Li$_{2}$TaNbO$_{6}$ in R3 (+2.4% biaxial strain parallel to (0001)) was studied in GGA-PBE, where its strain energy E$_{s}$ equals 7.875 meV per atom and its average of the two in-plane principal stresses (tension taken as positive) equals 4.736 GPa.
Within SCAN, BaFe$_{2}$TiO$_{6}$ in R3 is found to have a directional harmonic mean hole mass ⟨1/m$_{h}$*⟩⁻¹ of 1.747 mₑ and a largest atomic spin magnetic moment of 3.958 μB.
Within GGA-PBE, BaSrFe$_{4}$ in C222$_{1}$ is found to have a net magnetization of 0.00 μ_B/atom.
CsAuSe in Cmcm (+0.75% biaxial strain in the (001) plane) was studied in WC, where its calculated minimum direct band gap equals 1.854 eV.
SnGeSi$_{2}$O$_{8}$ in Pmmm was studied in GGA-PBE, where its directional harmonic mean hole mass ⟨1/m$_{h}$*⟩⁻¹ equals 1.448 mₑ.
Al$_{3}$GaSb$_{4}$ in P$\bar{4}$3m was studied in B3LYP, where its calculated electronic band gap equals 1.51 eV.
Within vdW-DF-cx, 3R-NbS$_{2}$ is found to have an in-plane ρλ product of 10.46 10⁻¹⁶ Ω m² and a ρ$_{0λ}$ along c of 69.93 10⁻¹⁶ Ω m².
Within LDA, Au$_{3}$Sn in P$\bar{6}$m2 is found to have a second-order elastic constant C$_{44}$ of -9.92 GPa.
L12 FeNi$_{3}$ in Pm$\bar{3}$m was studied in optB88-vdW, where its net magnetization equals 1.16 μ_B/atom. In experiments on it, the saturation moment per atom is 1.183 μB (magnetic induction).
Within SevenNet-0 (machine-learned potential), In$_{3}$GaN$_{3}$As in P3m1 (+1% biaxial strain parallel to (11$\bar{2}$0)) (remark: doubtful: it relaxed to a cell whose proportions differ from the given one's by over 8%) is found to have a volume of 17.5 Å3/atom.
Ca$_{4}$PtO$_{6}$ in R$\bar{3}$c was studied in GGA-PBEsol, where its formation energy per atom equals -2.46 eV per atom.
KNaO in F$\bar{4}$3m (under 15 GPa) was studied in PBE+D3(BJ), where its volume equals 14.3 Å3/atom.
Li$_{2}$BiNbO$_{6}$ in R3 was studied in GGA-PBE, where its volume equals 11.4 Å3/atom.
Li$_{2}$PbSb$_{2}$O$_{7}$ in I4/mmm was studied in MACE-MPA-0 (machine-learned potential), where its compression modulus equals 109 GPa.
Li2SnWTe6 in R3 was studied in GGA-PBEsol, where its volume equals 28.9 Å3/atom.
Within PBE+rVV10L, LaNbO$_{4}$ in Pmn2$_{1}$ (remark: doubtful) is found to have a m$_{e}$* of 3.85 mₑ.
SrBaZr2O6 in Fm-3m was studied in GGA-PBE (remark: doubtful), where its directional harmonic mean hole mass ⟨1/m$_{h}$*⟩⁻¹ equals 1.287 mₑ.
Within rVV10, TaNbS$_{4}$ in P$\bar{6}$m2 is found to have a compression modulus of 53 GPa.
Within GGA-PBEsol, YSc$_{2}$InN$_{4}$ in R$\bar{3}$m is found to have a second-order elastic constant C$_{13}$ of 98.67 GPa, a second-order elastic constant C$_{33}$ of 368.8 GPa, a second-order elastic constant C$_{44}$ of 105.4 GPa, a ν$_{VRH}$ of 0.241, a polycrystalline longitudinal sound velocity of 7.718 km/s and a transverse sound velocity v$_{t}$ of the polycrystalline aggregate of 4.510 km/s.
NbW$_{3}$Se$_{8}$ in P$\bar{6}$m2 ((0001) in-plane biaxial strain of +3%, no out-of-plane cell relaxation) was studied in rVV10, where its DOS within ~0.4 eV of E$_{F}$ equals 0.245 states/eV per atom, its strain energy E$_{s}$ equals 23.47 meV per atom and its average of the two in-plane principal stresses (tension taken as positive) equals 5.414 GPa.
CSi$_{2}$O$_{6}$ in C222 was studied in SevenNet-0 (machine-learned potential), where its lowest q = 0 optical phonon frequency ν$_{opt}$ (minus sign if imaginary) equals -133.5 1/cm.
Ru$_{2}$B$_{3}$ in P6$_{3}$/mmc (+1% biaxial strain parallel to (0001)) was studied in PET-MAD-S 1.6 (machine-learned potential), where its lowest q = 0 optical phonon frequency ν$_{opt}$ (minus sign if imaginary) equals 105.8 1/cm.
Within GGA-PBE, Hf$_{2}$Mo$_{3}$N$_{5}$ in I4/mmm (remark: doubtful) is found to have a DOS within ~0.2 eV of E$_{F}$ of 0.508 states/eV per atom.
SiO2 in Pccn (+3% biaxial strain in the (100) plane) was studied in GGA-PBEsol, where its m$_{e}$* equals 0.51 mₑ. Experimentally, SiO2 (amorphous) has an electron mass of 0.5 m_e (film, tunnelling effective mass, thermally grown thin oxide, Fowler-Nordheim tunnelling).